How well do first-principles methods describe Gd4RhIn (F-43m)?

Lattice constant a. Calculations give 13.56 Å with DFT-PBEsol. Measurements give 13.707 Å (X-ray diffraction).